Calculated properties

Within GFN1-xTB (tight binding), tetragonal InGaN2 [P-4m2] is found to have a volume of 15 A^3/atom. monoclinic CrTi2VC4 [C2/m] (-0.8% biaxial strain parallel to (100)) was studied in GFN1-xTB (tight binding), where its E(ε) − E(0) equals 0.692 meV atom⁻¹ and its mean in-plane stress σ∥ (positive = tensile) equals -3.390 GPa. monoclinic Na2CeYSe4 [C2/m] was studied in HSE06, where its calculated VBM–CBM gap equals 2.7 eV. NiPt3GeSi3 [Pm] (-2.4% biaxial strain in the (010) plane) was studied in PBE, where its mean density of states in a window of roughly ±0.2 eV centred on EF equals 0.289 states/eV per atom, its E(ε) − E(0) equals 12.69 meV atom⁻¹ and its mean in-plane stress σ∥ (positive = tensile) equals -5.933 GPa. Within LDA, hexagonal SiO2 [P6322] (+2.4% (10-10) biaxial strain, out-of-plane dimension fixed) is found to have a calculated VBM–CBM gap of 6.3 eV. In experiments on unstrained SiO2 (quartz, P3121), the band gap is 9.0 eV (approximate). Within PBE, trigonal CdZnSeTe [P3m1] (+0.75% biaxial strain parallel to (11-20)) is found to have a (11-20) out-of-plane strain of -0.630 %. tetragonal Bi2O2Te [I4/mmm] was studied in LDA, where its mean density of states in a window of roughly ±0.2 eV centred on EF equals 0.056 states/eV per atom. Within PET-MAD-S 1.6 (machine-learned potential), wurtzite AlP [P63mc] is found to have a volume of 21 A^3/atom. Within PET-MAD-S 1.6 (machine-learned potential), tetragonal KCdSb [P4/nmm] (remark: without LO-TO splitting) is found to have an ω_max(Γ) of 143 cm⁻¹. Within PBEsol, hexagonal TiS [P-6m2] (uniaxial strain ε = -2% along [0001]) is found to have a lowest optical-branch frequency at the BZ center (negative for an imaginary mode) of 362.6 cm⁻¹. marcasite-type RuSb2 [Pnnm] was studied in PBE (remark: doubtful: the gap is so narrow that the bands may be crossed or inverted), where its calculated smallest direct gap equals 0.464 eV. Experimentally, it has a smallest direct gap of 0.79 eV (orthorhombic marcasite-type, single crystal, along c, infrared reflectivity). orthorhombic Ta2VRu3Si3 [Amm2] was studied in SevenNet-0 (machine-learned potential), where its lowest optical-branch frequency at the BZ center (negative for an imaginary mode) equals 67.66 cm⁻¹. monoclinic Ni2Ti4O9F2 [C2/m] was studied in PBE+U, where its calculated lowest unoccupied minus highest occupied band energy on the Brillouin-zone sampling grid (can exceed the band gap, 0 if smaller than 0.1 eV) equals 2.46 eV. Within r²SCAN+rVV10, tetragonal LiTl3Ga3Bi [P4mm] (remark: doubtful) is found to have a mean density of states in a window of roughly ±0.2 eV centred on EF of 0.233 states/eV per atom. Within HSE06@PBE, tetragonal LaNbO4 [P-4m2] is found to have a calculated VBM–CBM gap of 3.4 eV. In experiments on LaNbO4 (monoclinic fergusonite, C2/c), the band gap is 4.35 eV (powder, UV-vis diffuse reflectance). Within PBE, trigonal InGa2Al3P6 [P31m] is found to have a hole effective mass (harmonic mean over directions) of 0.305 m₀, a G_Hill of 44.17 GPa, a VRH-averaged elastic modulus E of 111.1 GPa, a second-order elastic constant C11 of 141.5 GPa and a second-order elastic constant C12 of 51.20 GPa. rock-salt ScN was studied in revTPSS, where its K0 equals 207 GPa. Experimentally, it has a bulk modulus of 221 GPa (powder, synchrotron XRD in a diamond anvil cell to 53.9 GPa). Within PBE, tetragonal LuOCl [P4/nmm] is found to have a density of 6.550 g/cc, a mean distance to the closest neighbouring atom of 2.447 Å, a lattice parameter a of 3.701 Å, a c-axis lattice parameter of 8.381 Å and an average of the 4 shortest interatomic distances from the Lu site of 2.162 Å. Within PBE, Cs2BrI [P4/mmm] (-1.5% biaxial strain in the (001) plane, other dimensions held) is found to have a calculated VBM–CBM gap of 3.7 eV. trigonal Ga5AlP6 [P3m1] (+1% (0001) biaxial strain, out-of-plane dimension fixed) was studied in PBE, where its E(ε) − E(0) equals 2.539 meV atom⁻¹ and its mean in-plane stress σ∥ (positive = tensile) equals 1.898 GPa. trigonal InBNAs [P3m1] (constrained to the InBNP lattice) was studied in rev-vdW-DF2, where its mean density of states in a window of roughly ±0.2 eV centred on EF equals 0.409 states/eV per atom. Within PBE+D3, rhombohedral MgZn4S5 [R3m] (+1.5% biaxial strain parallel to (0001)) is found to have a hole effective mass (harmonic mean over directions) of 0.489 m₀. Within PET-OMAD-S (machine-learned potential), BN [Fmm2] (remark: doubtful: it includes the strain energy of another functional's geometry) is found to have a ΔHf of -1.4 eV per atom. Experiment gives BN (hexagonal, P63/mmc) a formation enthalpy of -60.7 kcal/mol (298 K, combustion calorimetry). Within PBE, Mg4ZnCdO6 [Pm] (-1% biaxial strain in the (001) plane) (remark: doubtful) is found to have a hole effective mass (harmonic mean over directions) of 1.528 m₀. Within PET-MAD-S 1.6 (machine-learned potential), hexagonal TaNb2CN2 [P-6m2] (+1.5% biaxial strain parallel to (0001)) is found to have a volume of 11 A^3/atom. cubic Ga3Li [Pm-3m] (-1.6% biaxial strain parallel to (111)) was studied in PBE, where its lattice parameter a equals 4.062 Å, its density equals 5.357 g/cc, its mean distance to the closest neighbouring atom equals 2.840 Å, its minimum first-shell distance around Li equals 2.840 Å, its longest center-to-vertex distance in the Li coordination polyhedron equals 2.904 Å and its (111) out-of-plane strain equals 1.699 %. monoclinic MnFePd3Co3 [P2/m] (+4.5% biaxial strain parallel to (010)) was studied in PET-OMat-S (machine-learned potential), where its volume equals 13 A^3/atom. Within SevenNet-0 (machine-learned potential), orthorhombic LaBO3 is found to have a volume of 13 A^3/atom. Experimentally, LaBO3 (Pnma) has a volume of 12.39 Å³/atom (296 K, diffraction). rhombohedral MnFeBr6 [R3] was studied in rev-vdW-DF2, where its maximum spin magnetic moment on a single atom equals 3.580 Bohr magnetons. Mn2Fe3Ni7 [Fmmm] (+1% biaxial strain in the (001) plane, other dimensions held) was studied in PBEsol, where its net magnetization equals 1.5 Bohr magnetons per atom. W2S3Se [P-6m2] (P-6m2 order with 20% unlike pairs) was studied in GFN1-xTB (tight binding) (remark: doubtful: it relaxed to a cell whose proportions differ from the given one's by over 8%), where its volume equals 17 A^3/atom. Within r2SCAN, cubic TlGaO2 [Fd-3m] (5 GPa) is found to have a calculated VBM–CBM gap of 2.7 eV.